We ran PET-OMAD-S (machine-learned potential) on In2BP3 in P3m1 and found that its frequency of the lowest Γ-point optical mode (negative values denote imaginary frequencies) is 44.01 cm⁻¹.
When wurtzite ZnO (+1.8% shear strain between [0001] and [11-20]) is calculated with r2SCAN (remark: doubtful: it includes the strain energy of another functional's geometry), the strain-induced change in total energy is 0.495 meV atom⁻¹.
When NaAsSe2 in R-3m, no. 166 is calculated with PBE, the calculated minimum vertical band gap is 1.289 eV. Experiment gives NaAsSe2 (Pc) a band gap of 1.75 eV (powder, optical absorption edge).
We ran BLYP on ordered LiTa0.5Nb0.5O3 in Pmm2, no. 25 (remark: doubtful) and found that its direction-averaged hole mass mh (harmonic mean) is 1.633 m₀.
We ran RPBE on hafnium chromium nitride (HfCrN2) in P-6m2, no. 187 and found that its magnetic moment per atom is 0.52 μB/atom.
When Rb2KFeF6 in Fm-3m (on the lattice of Rb2KScF6) is calculated with WC (remark: doubtful), the direction-averaged hole mass mh (harmonic mean) is 3.930 m₀.
We ran SevenNet-l3i5 (machine-learned potential) on 10H-SiC in P3m1, no. 156 (+2.4% biaxial strain in the (0001) plane) and found that its strain-induced change in total energy is 18.18 meV atom⁻¹ and its mean in-plane normal stress in the tension-positive convention is 11.24 GPa.
We ran r2SCAN on luzonite-type Ga0.75Al0.25As (remark: doubtful) and found that its average high-frequency dielectric constant is 10.63.